orthorhombic intermetallic MoCuNi2 (space group Pmm2) was studied in HSE06, where its theoretical band gap equals 0.00 eV.
Within HSE06, orthorhombic Ti2BC (space group Amm2) is found to have a theoretical band gap of 0.00 eV.
When unstrained V3Si (Pm-3n) is measured, the band gap is 0 eV (a metal, no gap). A15 trivanadium silicide (space group Pm-3n) (+1.6% uniaxial deformation along [111]) was studied in HSE06, where its theoretical band gap equals 0.00 eV.
LaYCu2S4 (space group P-3m1) (-0.75% biaxial strain in the (11-20) plane) was studied in HSE06, where its theoretical band gap equals 2.98 eV.
Within WC, double perovskite La2MgGeO6 (under an applied pressure of 5 GPa) is found to have a theoretical band gap of 4.36 eV.
Within DD-r2SCANH, HfTiZr2S6Se2 (space group Cm) is found to have a theoretical band gap of 1.21 eV.
BaMg2Sb2 (space group I4/mmm) was studied in sX-LDA, where its theoretical band gap equals 0.59 eV.
monoclinic ordered Ge0.5Si0.5O2 (space group P2_1/c) was studied in HSE06, where its theoretical band gap equals 5.22 eV.
triclinic Zn2Mg4Te3S3 (space group P1) was studied in HSE06, where its theoretical band gap equals 2.74 eV.
orthorhombic LaGeN2F (space group Cmcm) (-2.4% uniaxial deformation along [100]) was studied in MS1, where its theoretical band gap equals 1.87 eV.
rhombohedral HfTeH2 (space group R-3m) (at the lattice parameters of HfSeH2) was studied in HSE06+D3(BJ), where its theoretical band gap equals 0.00 eV.
rhombohedral ordered Mg0.4Zn0.6S0.8Te0.2 (space group R3m) was studied in GW (G₀W₀@r2SCAN), where its theoretical band gap equals 1.71 eV.
trigonal Pb3Ge2Sn (space group P3m1) was studied in HSE06, where its theoretical band gap equals 0.00 eV.
Within DD-r2SCANH, tetragonal cesium copper iodide CsCuI2 (space group P4/nmm) is found to have a theoretical band gap of 2.74 eV.
SnAgSb (space group P4/nmm) was studied in HSE06, where its theoretical band gap equals 0.00 eV.
Within HSE06, trigonal intermetallic Ba2MgAu (space group P3m1) is found to have a theoretical band gap of 0.00 eV.
hexagonal intermetallic BaSn2 (space group P6_3/mmc) was studied in r2SCAN, where its theoretical band gap equals 0.00 eV.
In3AlAs4 (space group Pmm2) was studied in evGW@r2SCAN, where its theoretical band gap equals 0.84 eV.
Within HSE06, tetragonal barium cadmium silver germanide BaCdAgGe2 (space group I-4m2) is found to have a theoretical band gap of 0.00 eV.
Experimentally, Ga0.5In0.5N (alloy, wurtzite, P63mc) has a band gap of 1.75 eV (film, 295 K, optical absorption). Within TPSSh, orthorhombic ordered Ga0.5In0.5N (space group Pmn2_1) is found to have a theoretical band gap of 0.91 eV.
tetragonal CuCaTeF (space group P4/nmm) (biaxially strained by +0.75% in the (001) plane) was studied in HSE06, where its theoretical band gap equals 2.63 eV.
tetragonal intermetallic ScTiPd4Al2 (space group P4/mmm) was studied in WC, where its theoretical band gap equals 0.00 eV.
Within vdW-DF3-opt2, MoPt2-type Ni2V (under uniaxial strain of +3% in the [001] direction, other dimensions fixed) is found to have a theoretical band gap of 0.00 eV.
Within vdW-DF-cx, rhombohedral titanium nitride bromide (space group R-3m) (under uniaxial strain of -3% in the [11-20] direction, other dimensions fixed) is found to have a theoretical band gap of 0.47 eV.
Within HSE06, orthorhombic tin lead silicide Sn2Pb3Si3 (space group Cmm2) (biaxially strained by +1% in the (001) plane) is found to have a theoretical band gap of 0.00 eV.
SnZnSe2 (space group R3m) (at 1 GPa) was studied in rVV10, where its theoretical band gap equals 0.47 eV.
3R-molybdenum disulfide (-1.5% uniaxial deformation along [11-20]) was studied in HSE06+D3(BJ), where its theoretical band gap equals 1.50 eV.
Within r2SCAN, tetragonal ordered Zn0.25Cd0.5Hg0.25S (space group P-42m) is found to have a theoretical band gap of 1.18 eV.
LaSc2NSe2 (space group P-3m1) was studied in HISS, where its theoretical band gap equals 0.00 eV.
Ga7AlSb8 (space group R3m) was studied in HSE06, where its theoretical band gap equals 0.82 eV.
Within HSE06, Sr2ZrTiN4 (space group P4mm) (on the lattice of Ba2ZrTiN4) is found to have a theoretical band gap of 2.07 eV.
When CaSb2O6 (layered structure, P-31m) is measured, the band gap is 3.6 eV. Within HSE06, CaSb2O6 (space group C2/m) is found to have a theoretical band gap of 3.80 eV.